Calculated properties

| formula | space group | case | lab value | functional | volume [Å3/atom] |
|---|---|---|---|---|---|
| orthorhombic Zn2FeO3 | Cmc21 | - | - | r2SCAN+U | 12.1 |
| rhombohedral Rb3Ag3Sb2 | R-3m | - | - | r2SCAN | 34.0 |
| tetragonal CaAuZn2Al4 | P4/mmm | - | - | r2SCAN | 18.8 |
| TiSiO4 | F-43m | - | - | HSE06 | 20.3 |
| monoclinic PbPt2O6 | C2/c | - | - | r2SCAN | 13.6 |
| orthorhombic K2LiOsO6 | Imm2 | - | - | r2SCAN | 13.1 |
| hexagonal K3VBr5 | P63/mcm | - | - | r2SCAN+U | 30.4 |
| ScOsSi | P-62m | - | - | PBE | 15.5 |
| tetragonal MnAuTe2 | I-42d | - | - | r2SCAN | 30.2 |
| hexagonal BaSiO2Cl2 | P63/mmc | - | - | r2SCAN+rVV10 | 24.6 |
| monoclinic RbRuCl6 | C2/c | - | - | r2SCAN+rVV10 | 25.3 |
| orthorhombic Co6PtGe | Pmm2 | - | - | PBE | 11.9 |
| tetragonal Th2GeO6 | I41/acd | - | - | r2SCAN | 13.4 |
| cubic ordered Zr0.5Ti0.5F3 | Fm-3m | - | volume 17.29 Å³/atom (diffraction) | r2SCAN | 17.3 |
| orthorhombic Cs2V2HBr5 | Ama2 | - | - | r2SCAN+U | 31.1 |
| Ba(IO3)2 | C2/c | - | - | r2SCAN | 18.7 |
| YBiCl6 | P-6 | - | - | r2SCAN+D4 | 24.5 |
| Nb2V4O13 | Cm | - | - | r2SCAN | 12.3 |
| D023 ZrAl3 | I4/mmm | - | volume 17.34 Å³/atom (diffraction) | r2SCAN | 17.2 |
| rhombohedral Sc2CI2 | R-3m | - | - | r2SCAN+rVV10 | 23.1 |
| tetragonal YScSbF | I4/mmm | - | - | r2SCAN+rVV10 | 20.3 |
| orthorhombic ordered Sr0.5Ca0.5Rh2B2 | F222 | - | - | r2SCAN | 14.7 |
| tetragonal K3FeO4 | I-42m | - | K3FeO4 (Pnma): volume 17.15 Å³/atom (diffraction) | PBE | 20.6 |
| rhombohedral LaI9 | R-3c | - | - | r2SCAN+rVV10 | 47.9 |
| KCd4P3 | Amm2 | - | KCd4P3 (R-3m): volume 24.20 Å³/atom (200 K, diffraction) | r2SCAN | 25.7 |
| tetragonal Ti5Os3Cu4 | P4/mmm | - | - | PBE | 14.1 |
| SiH2Br2 | Aea2 | - | - | r2SCAN+D4 | 24.8 |
| CuPN2 | Pna21 | - | - | r2SCANh | 9.6 |
| monoclinic Ce2AuN2Br | P21/m | - | - | r2SCAN | 19.4 |
| tetragonal MnNi4Be2Bi | P4/nmm | - | - | r2SCAN+rVV10 | 12.6 |
| tetragonal Cs2CoMn2S4 | I-42d | - | - | r2SCAN | 26.1 |
| hexagonal SrAg4In | P-62m | treated as non-magnetic | - | r2SCAN | 22.7 |